First-principles data

Crystal; Symmetry; System; observed; Theory; Remark; Calculated bandgap energy [eV]
PbAg7P3S12; P2_1/c; -; PbAg7P3S12 (monoclinic): band gap = 2.09 eV; HSE; it relaxed far from the starting structure; 2.83
RbPb2Cl5; P21/c; -; band gap = 4.83 eV (monoclinic); BEEF-vdW; -; 3.74
TaYSr2O6; P2_1/c; -; optical gap = 4.7 eV (at room temperature, from the onset of optical absorption); r2SCAN0; -; 6.66
MnTbO3; Pnma; -; smallest direct gap = 1.7 eV (single crystal, 295 K, ellipsometry); r2SCAN0; 4f levels left out; 4.01
AlNdO3; R-3c; -; -; B3LYP; 4f levels left out; 6.24
α-Bi2O3; P21/c; on the r2SCAN structure; band gap = 2.8 eV (approximate); CAM-B3LYP; -; 6.16
Cs3Sb2Br9; P-3m1; -; optical gap = 2.66 eV (powder, exciton absorption peak); r2SCANh; -; 2.58
orthorhombic Nb2Bi2SrO9; -; -; band gap = 3.43 eV (orthorhombic); PBE0; -; 4.52
Ag2PdO2; Immm; on the r2SCAN structure; -; G₀W₀@r2SCAN; -; 0.96
monoclinic Ti2La2O7; -; r2SCAN-optimized structure; optical gap = 4.0 eV; PBEsol-1/2; -; 4.23
C-type Gd2O3; -; r2SCAN-optimized structure; band gap = 5.3 eV (bixbyite); LAK; -; 4.07
Ga2SrS4; Fddd; r2SCAN-optimized structure; band gap = 3.93 eV (orthorhombic layered, powder, UV-vis-NIR diffuse reflectance); GLLB-SC; -; 4.85
orthorhombic InLaO3; Pnma; -; -; r²SCAN; -; 3.44
Ba2B6O13H4; P2_1; r2SCAN-optimized structure; -; G₀W₀@PBE; -; 8.39
orthorhombic WBi2O6; Pca2_1; r2SCAN-optimized structure; -; G₀W₀@PBE; -; 3.58
Zn3In2S6; P3m1; on the r2SCAN+rVV10 structure; band gap = 2.8 eV (optical absorption); GLLB-SC; -; 0.71